Crystal; Symmetry; Case; Theory; Result; experimental value
WC-type NbN; -; at a pressure of 3 GPa; rSCAN; cell volume per atom 10.9 Å3/atom; NbN (P-6m2) at ambient pressure: volume = 10.44 Å³/atom (diffraction)
Sn3SSe2; #65; [100]–[001] shear strain: +3.6%; LDA; "total energy per atom referenced to zero strain 2.122 meV atom⁻¹; shearing stress 0.758 GPa"; -
Lu2GaScO6; P-6m2; +4.5% uniaxial strain along [1-100]; PET-MAD-S 1.6 (machine-learned potential); cell volume per atom 12.6 Å3/atom; -
Ge7Si3; #160; -; PBEsol; calculated E_g 0.32 eV; -
Ga6Se5S; Cm; -; r²SCAN+D4; reciprocal of the direction-averaged inverse hole effective mass 0.302 m_e; -
Ba2SrHfTi2O9; Cmmm; +2% biaxial strain in the (001) plane; r2SCAN; calculated direct gap E_g,dir 2.582 eV; -
CuPt-ordered GaInAs2; #160; +0.5% isotropic strain within the (0001) plane; PBE; relative change in the (0001) interplanar spacing -0.245 %; -
Ti2PbBaO6; #123; cell parameters taken from SrPbTi2O6; PBE; calculated direct gap E_g,dir 1.966 eV; -
Ni7IrSi8; #8; +3% isotropic strain within the (001) plane; SCAN; density of electronic states g(E) within roughly 0.4 eV on either side of the Fermi level 0.251 states/eV per atom; -
In2SeS; #160; -0.75% isotropic strain within the (0001) plane; HSE06@PBE; calculated E_g 1.13 eV; -
HfTiO4; P-4m2; -; SCAN; calculated E_g 2.82 eV; HfTiO4 (orthorhombic, Pbcn): optical gap = 3.42 eV (film, annealed, indirect allowed transition, XPS Hf:Ti 0.38:0.62, optical absorption)
PtSnS4; -; 2D sheet; HSE06@PBE; calculated direct gap E_g,dir 2.629 eV; -